{"formula": "MgZnPI", "case": "two-dimensional (2D) nanosheet, +3% uniaxial strain in its plane, at right angles to a shortest lattice vector, other dimensions held", "xc": "HSE06@PBE", "theoretical direct band gap [eV]": 1.873}
{"formula": "BC8 tin", "case": "-2% uniaxial strain along [001]", "xc": "rev-vdW-DF2", "average volume per atom [A^3/atom]": 33.7, "measured": "unstrained Sn (I41/amd): volume 27.06 Å³/atom (298 K, diffraction)"}